First-principles data

Formula & Space group & Case & Method & Remark & Result & experimental value \\
\hline
B1 BaTe & - & - & HSE06 & - & mean atomic volume 43.6 A^3/atom & volume 42.62 Å³/atom (diffraction) \\
rhombohedral KNbO3 & - & - & r²SCAN & - & minimum optical phonon frequency ω_min at the Γ point (imaginary modes negative) 185.3 1/cm; mean electronic dielectric constant ε∞ 4.877; mean long-wavelength refractive index 2.208; extraordinary minus ordinary refractive index -0.097 & KNbO3 (Amm2): electronic permittivity 4.69, refractive index 2.33 (at 633 nm); KNbO3 (orthorhombic, Amm2): size of the birefringence 0.1789 (single crystal, at 532 nm) \\
NbTa2VC2 & Pm & - & HSE06 & doubtful: it includes the strain energy of another functional's geometry & formation enthalpy -0.67 eV atom⁻¹ & - \\
CdCu2O3 & Pmmn & - & HSE03 & - & mean atomic volume 12.0 A^3/atom & - \\
At2Cl & C2 & on the lattice of At2Br & LDA & without LO-TO splitting & highest optical phonon frequency at Γ 236 1/cm & - \\
Ti2Ru3Sb2 & R3m & - & r2SCAN+SOC & - & electron band mass 0.69 m₀ & - \\
CdLaSn & P63/mmc & - & HSE06 & without LO-TO splitting & highest optical phonon frequency at Γ 162 1/cm & - \\
Th3Te3H3IBr2 & Cm & - & HSE06+D3(BJ) & - & electron band mass 1.55 m₀ & - \\
Mg6ZnAl & Pm-3 & - & LDA & - & calculated VBM–CBM gap 0.00 eV & - \\
TaNO & I41md & -4.5% biaxial strain in the (001) plane, other dimensions held & HSE06+BSE & - & refractive index at λ = 589 nm from the Bethe–Salpeter equation 2.759 & - \\
Ga2SiTe & I-42d & +2% uniaxial strain along [001] & HSE06 & - & calculated lowest direct bandgap 1.628 eV & - \\
InAl2NP2 & Cm & - & SevenNet-0 (machine-learned potential) & - & mean atomic volume 18.3 A^3/atom & - \\